Simulation summary

## WTa₃CN₂ (space group Imm2)
BEEF-vdW results
remark: doubtful: it includes the strain energy of another functional's geometry
formation energy: -0.6 eV per atom

## BiCuS₂ (space group I4̄2d)
r2SCAN results
volume: 24 Å³ per atom
observed: BiCuS2 (Pnma): volume = 21.81 Å³/atom (diffraction)

## Sn₄K₄As₂SbP (space group Cm), using the K₄Pb₄As₂SbP cell parameters
r2SCAN results
computed smallest direct gap: 0.631 eV

## Al₂GaIn₃As₆ (space group Cm)
PBEsol results
bulk modulus: 64 GPa

## TaFePb₂O₆ (space group P4/mmm), -2.4% (110) biaxial strain
SevenNet-0 (machine-learned potential) results
remark: not the ground state
energy relative to the unstrained cell: 12.10 meV/atom
mean in-plane stress, positive in tension: -6.378 GPa

## ReRb₂CsO₄ (space group P4̄2₁m)
B1WC results
computed band gap: 3.3 eV

## Pd₅Fe₃ (space group P4/mmm)
PBEsol results
volume: 14 Å³ per atom

## Sn₂AuPt₉ (space group P4/mmm), +2% (001) biaxial strain
r2SCAN+rVV10+SOC results
density of states within about 0.4 eV of the Fermi level: 0.750 states/eV per atom

## WTaS₂Se₂ (space group Pm)
r2SCAN+D3(BJ) results
mean distance from the Ta site to its 6 nearest neighbours: 2.537 Å

## Cu₂Pd₈Fe (space group C2/m), -2% (001) biaxial strain
r2SCAN results
net magnetic moment: 0.5 μB per atom

## InScTe₃ (space group Cmc2₁), -3% uniaxial strain parallel to [100]
M08-HX results
computed band gap: 3.4 eV

## C₆H₂₈N₆S₆Pb₂ (space group P1̄)
mBEEF results
remark: doubtful
mean electron effective mass: 4.27 electron masses

## Li₄Pd (space group Immm)
r2SCAN results
bulk modulus: 29 GPa

## Ba₄PTe₂Br (space group I4/mmm)
MS-B86bl results
hole mass (harmonic mean over directions): 0.687 m_e

## Mo₃W₂Ta₃ (space group Pmmm)
r2SCAN results
volume: 17 Å³ per atom

## COTe (space group R3m), at 0.5 GPa
optB88-vdW results
mean electron effective mass: 0.94 electron masses